DFT results

Q: What does r2SCAN give for rhombohedral LaWN3?
A: The volume is 13.0 Å³ per atom.

Task: estimate the r2SCAN result for V2CAs MAX phase.
Answer: volume 11.8 Å³ per atom

Task: estimate the r2SCAN result for AgCuZnSiTe4 [I-4, No. 82].
Answer: volume 28.2 Å³ per atom

Q: What does r2SCAN give for KSr2TaO5 (potassium strontium tantalum oxide) [I4/mcm, No. 140]?
A: The volume is 16.6 Å³ per atom.

Task: estimate the HSE06+D3 result for ScSb3Te6 [R-3m, No. 166].
Answer: volume 29.9 Å³ per atom

Task: estimate the r²SCAN+rVV10 result for MgAl2O4 spinel [Fd-3m, No. 227].
Answer: volume 9.4 Å³ per atom
In the lab, it shows a volume of 9.45 Å³/atom (diffraction).

Q: What does r²SCANh give for Ba2HfO4 (barium hafnium oxide) [I4/mmm, No. 139]?
A: The volume is 16.6 Å³ per atom.

Q: What does r2SCAN give for CaHgSn intermetallic [P6_3mc, No. 186]?
A: The volume is 26.3 Å³ per atom.

Task: estimate the r²SCAN+rVV10 result for Ba3SbO [Pm-3m, No. 221].
Answer: volume 31.0 Å³ per atom

Task: estimate the r²SCAN+rVV10 result for NdZnBi2 intermetallic [P4/nmm, No. 129].
Answer: volume 26.8 Å³ per atom

Task: estimate the r2SCAN result for Ba2NF [R-3m, No. 166].
Answer: volume 23.4 Å³ per atom

Q: What does optB86b-vdW give for HfTeS [P3m1]?
A: The volume is 26.0 Å³ per atom.

Task: estimate the r2SCAN result for MnFe8 intermetallic [R-3, No. 148].
Answer: volume 12.1 Å³ per atom

Q: What does r²SCAN+U give for Sr2CuAs2O8 [C2/m, No. 12]?
A: The volume is 12.8 Å³ per atom.

Task: estimate the optB86b-vdW result for Bi2Sb2Se3 [R-3m, No. 166].
Answer: volume 29.6 Å³ per atom

Task: estimate the r2SCAN result for Ti5Re4Al [P4/m].
Answer: volume 15.2 Å³ per atom

Task: estimate the r2SCAN result for Ti2N (titanium nitride) [P4/nmm, No. 129].
Answer: volume 12.2 Å³ per atom
In the lab, Ti2N (I41/amd) shows a volume of 12.58 Å³/atom (diffraction).

Q: What does r²SCAN+rVV10 give for Rb2Zn3SiP4 [Ibam, No. 72]?
A: The volume is 22.1 Å³ per atom.

Task: estimate the r2SCAN result for TaGa2 intermetallic [I4_1/amd, No. 141].
Answer: volume 16.0 Å³ per atom

Task: estimate the r²SCAN+rVV10 result for Tl4As2S5 [Cm, No. 8].
Answer: volume 26.9 Å³ per atom

Task: estimate the r2SCAN result for Mg3WO6 (magnesium tungsten oxide) [R-3, No. 148].
Answer: volume 10.9 Å³ per atom

Q: What does r2SCAN give for YCrO3 (yttrium chromium oxide) [Pnma, No. 62]?
A: The volume is 10.9 Å³ per atom.

Q: What does r2SCAN give for LaCu4Al intermetallic [Cmmm, No. 65]?
A: The volume is 16.2 Å³ per atom.

Task: estimate the HSE06 result for half-Heusler ScRhTe.
Answer: volume 20.4 Å³ per atom

Q: What does r2SCAN give for Zr2V2C3 (zirconium vanadium carbide) [C2/m, No. 12]?
A: The volume is 12.4 Å³ per atom.

Task: estimate the HSE06 result for Ba3SrTa2O9 [P63/m].
Answer: volume 16.5 Å³ per atom
Experiment gives it a volume of 16.35 Å³/atom (diffraction).

Task: estimate the r²SCANh result for Mg3MoN4 (magnesium molybdenum nitride) [Pmn2_1, No. 31].
Answer: volume 12.7 Å³ per atom

Q: What does r2SCAN give for La5Ge5Si2 [C2/m, No. 12]?
A: The volume is 25.1 Å³ per atom.

Task: estimate the HSE06 result for MgCd2O3 (magnesium cadmium oxide) [Cmc2_1, No. 36].
Answer: volume 14.6 Å³ per atom

Task: estimate the r²SCAN+rVV10 result for AgMg2AlTe4 (silver magnesium aluminum telluride) [I-42m, No. 121].
Answer: volume 31.8 Å³ per atom

Q: What does r2SCAN give for La2Ag5Al5 intermetallic [Pmmm, No. 47]?
A: The volume is 20.0 Å³ per atom.

Task: estimate the r²SCAN+rVV10 result for Hg3Ti2O7 (mercury titanium oxide) [Cmc2_1, No. 36].
Answer: volume 12.1 Å³ per atom